Simulation summary

We ran MACE-MPA-0 (machine-learned potential) on Fe4Co intermetallic (Fmmm) and found that its cell volume per atom is 11.8 Å^3/atom. We ran r2SCAN on Nb5SiC6 (P31m) and found that its cell volume per atom is 12.7 Å^3/atom. When CuGaO2 (copper gallium oxide) (Cmc21) (+1% equibiaxial strain in (001)) is calculated with rev-vdW-DF2, the cell volume per atom is 11.8 Å^3/atom. In experiments on unstrained CuGaO2 (R-3m), the volume is 11.32 Å³/atom (diffraction). We ran PBE on tetragonal LaOCl (P4/nmm) and found that its cell volume per atom is 19.9 Å^3/atom. Experiment gives it a volume of 19.46 Å³/atom (diffraction). We ran WC on TiTaSiGe (Pmmm) (-3% equibiaxial strain in (010)) and found that its cell volume per atom is 15.0 Å^3/atom. We ran r2SCAN on In3Al5 intermetallic (P2/m) (remark: doubtful: the cells may differ in a second way, such as a distortion that only some of them made, so their differences needn't come from the stated change) and found that its cell volume per atom is 20.0 Å^3/atom. When SiSn (C2/c) (+0.5% equibiaxial strain in (001)) is calculated with PBE, the cell volume per atom is 27.6 Å^3/atom. We ran PET-OMAD-S+D3(BJ) (machine-learned potential) on Hf2N2S (P-3m1) and found that its cell volume per atom is 13.6 Å^3/atom. We ran PBE on rock-salt sodium chloride and found that its cell volume per atom is 23.1 Å^3/atom. Measurements on it find a volume of 22.19 Å³/atom (diffraction). We ran rev-vdW-DF2 on LuZn3PAs2 (P-6m2) (+0.5% uniaxial strain along [0001]) and found that its cell volume per atom is 25.6 Å^3/atom. We ran PBE+D3 on zinc-blende gallium phosphide (F-43m) (+1.6% equibiaxial strain in (001)) and found that its cell volume per atom is 21.3 Å^3/atom. As measured, unstrained GaP (F-43m) has a volume of 20.24 Å³/atom (diffraction). When Hg3SeTe2 (I-4m2) is calculated with LDA, the cell volume per atom is 31.9 Å^3/atom. We ran Stillinger-Weber (force field) on HgS (mercury sulfide) (P63mc) (+0.75% equibiaxial strain in (0001)) and found that its cell volume per atom is 25.3 Å^3/atom. In the lab, unstrained HgS (F-43m) shows a volume of 25.05 Å³/atom (diffraction). When CdTiPAs (R3m) (-2% biaxial strain in the (0001) plane) is calculated with PET-MAD-S 1.6 (machine-learned potential), the cell volume per atom is 24.5 Å^3/atom. When Fe2PtNi intermetallic (Cmmm) (-3% equibiaxial strain in (010)) is calculated with PBEsol, the cell volume per atom is 11.8 Å^3/atom. When wurtzite mercury telluride (P63mc) is calculated with PBEsol, the cell volume per atom is 34.6 Å^3/atom. Experimentally, HgTe (F-43m) has a volume of 33.85 Å³/atom (diffraction). We ran PET-OMat-S (machine-learned potential) on NiZnAl2 intermetallic (P21/m) (-2% equibiaxial strain in (010)) and found that its cell volume per atom is 14.1 Å^3/atom. We ran LDA on InGa2AlSe6 (R3) and found that its cell volume per atom is 21.7 Å^3/atom. We ran SCAN on GaN (gallium nitride) (P-6m2) and found that its cell volume per atom is 9.9 Å^3/atom. Experiment gives GaN (P63mc) a volume of 11.52 Å³/atom (diffraction). We ran PBE on rock-salt hafnium nitride and found that its cell volume per atom is 11.8 Å^3/atom. In the lab, it shows a volume of 11.53 Å³/atom (diffraction). We ran r2SCAN on the lithium lanthanum vanadium oxide LiLaV2O7 (I-4m2) (+1% axial strain in the [110] direction) and found that its cell volume per atom is 11.7 Å^3/atom. We ran r2SCAN on Ga8SnGeO16 (P-1) (-3% biaxial strain in the (010) plane) and found that its cell volume per atom is 11.0 Å^3/atom. When LiPtIn2 intermetallic (Fm-3m) is calculated with PET-MAD-S 1.6 (machine-learned potential), the cell volume per atom is 17.5 Å^3/atom. We ran SevenNet-0 (machine-learned potential) on the barium lead tin oxide BaPbSn2O6 (P4/mmm) (+1% axial strain in the [001] direction) and found that its cell volume per atom is 14.5 Å^3/atom. When the indium gallium arsenide InGaAs2 (Aem2) is calculated with PET-OMat-S (machine-learned potential), the cell volume per atom is 26.6 Å^3/atom. When Ru (Fm-3m) is calculated with PBEsol, the cell volume per atom is 13.4 Å^3/atom. Experiment gives Ru (P63/mmc) a volume of 13.55 Å³/atom (diffraction). When Si6C5Ge (Cm) (+0.8% axial strain in the [001] direction) is calculated with PBEsol, the cell volume per atom is 11.7 Å^3/atom. We ran PBE on the magnesium cadmium zinc selenide Mg2CdZn5Se8 (R3m) and found that its cell volume per atom is 25.2 Å^3/atom. When VHf intermetallic (Pm-3m) is calculated with PBEsol (remark: not the ground state), the cell volume per atom is 17.3 Å^3/atom. When TaNbN2 (P3m1) is calculated with PBEsol, the cell volume per atom is 12.8 Å^3/atom. We ran PBE+U on NaMnSi2O6 clinopyroxene and found that its cell volume per atom is 11.1 Å^3/atom. Experiment gives NaMnSi2O6 (C2/c) a volume of 10.60 Å³/atom (diffraction). When SnSi3O8 (P3) (+1.5% equibiaxial strain in (0001)) is calculated with PET-OMAD-S (machine-learned potential), the cell volume per atom is 18.1 Å^3/atom.